First-principles data

We ran PBE on Ru2IrCo in P3m1 (+1% biaxial strain in the (0001) plane) and found that its strain normal to the (0001) plane is -0.604 %.
When Th2In in I4/mcm is calculated with SevenNet-l3i5 (machine-learned potential), the volume is 31 Å³ per atom.
We ran MACE-MPA-0 (machine-learned potential) on HfSi5N8 in Pm and found that its shear modulus (Hill average) is 75.00 GPa, its Young's modulus (Hill average) is 200.6 GPa, its Poisson's ratio (Hill average) is 0.337, its longitudinal speed of sound in a polycrystal is 8.291 km/s, its transverse speed of sound in a polycrystal is 4.110 km/s and its elastic Debye temperature is 608.2 K.
We ran PBE on AuAg in R-3m (initialized in the CuPt-type phase) and found that its density is 14.20 g/cm³, its mean distance to the nearest neighbour is 2.921 Å, its lattice constant a is 2.921 Å, its lattice constant c is 14.46 Å and its shortest distance from Au to another atom is 2.921 Å.
When Rh3Pd2Ni2 in R3m is calculated with PBE, the density is 11.10 g/cm³, the mean distance to the nearest neighbour is 2.630 Å, the lattice constant a is 2.703 Å, the lattice constant c is 45.32 Å and the mean distance from the Rh site to its 12 nearest neighbours is 2.697 Å.
When Li2TaNbO6 in R-3 (+1.5% uniaxial strain along [1-100], other dimensions held) is calculated with PBE (remark: doubtful), the electron effective mass is 0.62 electron masses.
When a sheet of YInTe2Cl2 (+1.2% biaxial strain in its plane) is calculated with PBEsol, the hole mass (harmonic mean over directions) is 0.729 m_e.
We ran PBE on AlBN2 in Cm (-0.5% biaxial strain in the (001) plane) and found that its volume is 9 Å³ per atom.
We ran PET-OMAD-S (machine-learned potential) on WMoSe6 in P4/mmm and found that its volume is 29 Å³ per atom.
When Sn2PbSi in R3m (using the Sn2GeSi cell parameters) is calculated with PBEsol (remark: doubtful), the density of states within about 0.2 eV of the Fermi level is 0.094 states/eV per atom.
When FeOCl-type zirconium nitride bromide is calculated with PBE+D3(BJ), the shear modulus (Hill average) is 28.33 GPa, the Young's modulus (Hill average) is 68.80 GPa and the Poisson's ratio (Hill average) is 0.214.
We ran PBEsol on CuBiTe2 in P3m1 and found that its lattice constant a is 4.310 Å, its lattice constant c is 7.848 Å, its density is 6.941 g/cm³ and its mean distance to the nearest neighbour is 2.675 Å.
We ran SevenNet-l3i5 (machine-learned potential) on Zr3Si3N8 in R3 and found that its formation energy is -1.1 eV per atom.
We ran r2SCAN on PbAl2ZrO6 in I-42m and found that its volume is 10 Å³ per atom.
When ordered W0.5Mo0.5O3 in Cmcm (biaxially strained by -1.5% in the (001) plane) is calculated with LDA, the theoretical smallest direct gap is 0.295 eV.
We ran PBE on Al6N5P in Cm (remark: doubtful) and found that its hole mass (harmonic mean over directions) is 0.406 m_e.
When Sn5Bi3 in R3m is calculated with PBE+D3(BJ), the theoretical band gap is 0.0 eV.
When Sn2GeSiO8 in C2/m is calculated with PBEsol, the volume is 10 Å³ per atom.
When lanthanum(III) oxide in P6/mmm (P-62m symmetry prior to optimization) is calculated with GW (G₀W₀@PBE), the theoretical band gap is 2.7 eV. Measurements on La2O3 (P-3m1) find a band gap of 5.5 eV (optical edge).
When antiperovskite Ca3PbO in Pm-3m (+2% uniaxial strain along [110], other dimensions held) is calculated with PBEsol, the energy relative to the unstrained cell is 3.150 meV/atom and the uniaxial stress, positive in tension is 2.302 GPa.
We ran LDA on ordered PbHf0.5Ti0.5O3 in P4mm and found that its lattice constant a is 5.587 Å, its lattice constant c is 4.141 Å, its density is 9.466 g/cm³, its mean distance to the nearest neighbour is 2.032 Å, its shortest distance from O to its first shell of neighbours is 1.768 Å and its longest distance from O to its first shell of neighbours is 2.166 Å.
When ZrSi3Ge4 in P3m1 is calculated with PBEsol, the formation energy is 0.2 eV per atom.
When AlBSb2 in R3m is calculated with PBEsol, the density of states within about 0.2 eV of the Fermi level is 0.072 states/eV per atom.
When metallic silver in R-3m (ε_[1-100] = +3%, uniaxial) is calculated with PBEsol, the theoretical band gap is 0.0 eV. Experimentally, unstrained Ag (Fm-3m) has a band gap of 0 eV (a metal, no gap).